Task: estimate the DFT-PBEsol result for C14 ZrMn₂ (+0.75% axial strain in the [112̄0] direction).
Answer: calculated E_gap 0.00 eV

Task: estimate the DFT-PBEsol result for cubic perovskite SrTiO₃ (under an applied pressure of 3 GPa).
Answer: calculated E_gap 1.83 eV
Measurements on SrTiO3 (cubic perovskite, Pm-3m) at ambient pressure find a band gap of 3.3 eV (indirect, approximate).

Q: What does WC give for orthorhombic SnS (#44) (biaxially strained by +1.2% in the (010) plane)?
A: The calculated E_gap is 0.00 eV.
Measurements on unstrained SnS (orthorhombic, Pnma) find a band gap of 1.08 eV.

Task: estimate the DFT (r2SCAN) result for monoclinic GaB₂N₂Sb (#8) (lattice parameters set to AlB₂N₂Sb values).
Answer: calculated E_gap 0.00 eV

Task: estimate the DFT-PBEsol result for wurtzite ZnTe (#186) (under an applied pressure of 2 GPa).
Answer: calculated E_gap 1.46 eV
Experimentally, ZnTe (P63mc) has a band gap of 2.3 eV (nanostructure, micro-photoluminescence of single nanowires at room temperature).

Q: What does HSE06@PBE give for CaMgS2 (R-3m) (on the lattice of SrMgS2)?
A: The calculated E_gap is 4.14 eV.

Task: estimate the PBE0@PBE result for an atomically thin sheet of Sn₃S₄Se₂.
Answer: calculated E_gap 2.46 eV

Q: What does RPBE give for monoclinic HfSSe (#12) (applied [010]–[001] shear of +2.25%)?
A: The calculated E_gap is 0.41 eV.

Q: What does LAK give for an atomically thin sheet of ZrMo₂O₈ (under an in-plane biaxial strain of +2%)?
A: The calculated E_gap is 3.75 eV.

Q: What does PBEsol+D3(BJ) give for trigonal Ga₆PAs₅ (#156)?
A: The calculated E_gap is 0.63 eV.

Q: What does RPBE give for TiZrGe (Cmcm) (+2.4% biaxial strain in the (001) plane)?
A: The calculated E_gap is 0.00 eV.

Task: estimate the SCAN result for monoclinic IrPt₃Si₄ (#6) (biaxially strained by -2.4% in the (010) plane).
Answer: calculated E_gap 0.00 eV

Q: What does hybrid DFT (HSE06) give for tetragonal Cs₃CdBr₅ (#140) (lattice parameters set to Cs₃ZnBr₅ values)?
A: The calculated E_gap is 4.34 eV.

Task: estimate the r²SCAN+rVV10 result for tetragonal Ge₂CO₂ (#119).
Answer: calculated E_gap 1.87 eV

Q: What does DFT (r2SCAN) give for K2AgSbBr6 (Fm-3m)?
A: The calculated E_gap is 1.05 eV.

Task: estimate the WC result for tetragonal TaSbO₅ (#107).
Answer: calculated E_gap 1.39 eV